Within r2SCAN meta-GGA, rhombohedral CsHf4Zr2N7 (space group #166) is found to have a volume of 13.3 Å³/atom.

Within r2SCAN meta-GGA, orthorhombic vanadium pentoxide (V2O5) (space group #62) is found to have a volume of 12.3 Å³/atom. Experimentally, V2O5 (Pmmn) has a volume of 12.65 Å³/atom (diffraction).

Within r2SCAN+rVV10, tetragonal BaAu2O2 (space group #141) is found to have a volume of 18.7 Å³/atom.

orthorhombic RbErZnSe3 (space group #63) was studied in r2SCAN+rVV10, where its volume equals 27.6 Å³/atom.

monoclinic ZnSBr2 (space group #3) was studied in r2SCAN meta-GGA, where its volume equals 34.0 Å³/atom.

BaGe4O9 (space group C2) was studied in r2SCAN meta-GGA, where its volume equals 13.0 Å³/atom. Experimentally, BaGe4O9 (P3) has a volume of 13.17 Å³/atom (diffraction).

Within r2SCAN+rVV10, tetragonal SrAu2F8 (space group #126) is found to have a volume of 14.8 Å³/atom.

coesite (silica) (space group #15) was studied in r2SCAN meta-GGA, where its volume equals 11.5 Å³/atom. As measured, SiO2 (C2/c) has a volume of 11.39 Å³/atom (diffraction).

trigonal copper antimony disulfide (CuSbS2) (space group #156) was studied in r2SCAN meta-GGA, where its volume equals 20.6 Å³/atom. As measured, CuSbS2 (Pnma) has a volume of 20.69 Å³/atom (diffraction).

triclinic K2S3O10 (space group #2) was studied in r2SCAN+rVV10, where its volume equals 15.0 Å³/atom.

FeMoO4 (space group P-1) was studied in r2SCAN+U, where its volume equals 11.2 Å³/atom.

Within r2SCAN meta-GGA, Cu3Ta4O12 (space group Im-3) is found to have a volume of 11.4 Å³/atom.

Within r2SCAN meta-GGA, tetragonal KPtGa6 (space group #129) is found to have a volume of 19.7 Å³/atom.

trigonal Ni3Pt8Zn (space group #164) was studied in r2SCAN meta-GGA, where its volume equals 14.2 Å³/atom.

triclinic Ge3Mo2O9 (space group #2) was studied in r2SCAN+U, where its volume equals 10.3 Å³/atom.

orthorhombic ZnBeS2 (space group #33) was studied in HSE06 hybrid DFT, where its volume equals 16.9 Å³/atom.

trigonal LiZr2N3 (space group #151) was studied in r2SCAN meta-GGA, where its volume equals 11.7 Å³/atom.

Within GGA-PBEsol, tetragonal Co2Zn2N (space group #123) is found to have a volume of 10.8 Å³/atom.

Within HSE06 hybrid DFT, orthorhombic CrTi3O8 (space group #65) is found to have a volume of 10.0 Å³/atom.

Within r2SCAN meta-GGA, orthorhombic Sr6Bi3O (space group #42) is found to have a volume of 34.3 Å³/atom.

orthorhombic AcGaAs2 (space group #62) was studied in HSE06 hybrid DFT, where its volume equals 27.1 Å³/atom.

triclinic YBi7O12 (space group #1) was studied in r2SCAN meta-GGA, where its volume equals 17.2 Å³/atom.

Rh5Pt2 (space group R-3m) was studied in r2SCAN meta-GGA, where its volume equals 14.2 Å³/atom.

Within r2SCAN meta-GGA, triclinic Cu2Ti4O9 (space group #2) (spin-restricted) is found to have a volume of 12.5 Å³/atom.